DFT results

## GaAlNP (P3m1, trigonal), (11-20) face, 3.5 Å film
DFT (LDA) results
calculated VBM–CBM gap: 2.41 eV

## YTaO4 (P21)
GW (G0W0 from PBE) results
calculated VBM–CBM gap: 4.60 eV
expt.: YTaO4 (phase not stated): optical gap 5.2 eV (luminescence excitation spectrum)

## Al₂GaP₂As (Imm2, orthorhombic)
rSCAN results
calculated VBM–CBM gap: 1.76 eV

## rock-salt LaSb (Fm-3m), (001) surface, 19.6 Å film
rev-vdW-DF2 results
calculated VBM–CBM gap: 0.00 eV
expt.: bulk LaSb (NaCl type, Fm-3m): band gap 0 eV (a metal, no gap)

## rhombohedral K2Sn2O3 (R-3m)
DFT-HSE06 results
calculated VBM–CBM gap: 1.91 eV

## SnGe₅ (P3m1, trigonal)
DFT-PBEsol results
calculated VBM–CBM gap: 0.00 eV

## wurtzite InP (P63mc)
DFT-PBEsol results
calculated VBM–CBM gap: 0.41 eV
expt.: InP (P63mc): band gap 1.42 eV (nanostructure, 300 K, photoluminescence)

## Na₂LiF₃ (P-3m1, trigonal), (10-10) face, 8.2 Å film
HSE06@PBE results
calculated VBM–CBM gap: 7.25 eV

## SbOBr, freestanding sheet
PBE0@PBE results
calculated VBM–CBM gap: 3.29 eV

## ordered In₀.₅Ga₀.₅Se (P-3m1, trigonal), freestanding sheet, 3 layers
HSE03 results
calculated VBM–CBM gap: 1.55 eV

## zinc-blende CdS, (110) face, 8.2 Å film
SCAN results
calculated VBM–CBM gap: 2.04 eV
expt.: bulk CdS (sphalerite, F-43m): band gap 2.42 eV (298 K)

## TiCo₂Mn (Fm-3m, cubic), (110) face, 8.0 Å film
RPBE results
remark: doubtful
calculated VBM–CBM gap: 0.00 eV

## NbWSi₄ (Cmmm, orthorhombic), (100) face, 4.6 Å film
DFT-PBEsol results
calculated VBM–CBM gap: 0.00 eV

## ordered Mg₀.₅Zn₀.₅O (I4₁/amd, tetragonal), (001) face, 8.5 Å film
PBE0@PBE results
calculated VBM–CBM gap: 3.85 eV
expt.: Mg0.5Zn0.5O (alloy): band gap 4.5 eV (film)

## Si2GeO6 (C2)
BLYP+D3 results
calculated VBM–CBM gap: 4.27 eV

## AlBN₂ (P3m1, trigonal)
DFT (LDA) results
calculated VBM–CBM gap: 4.06 eV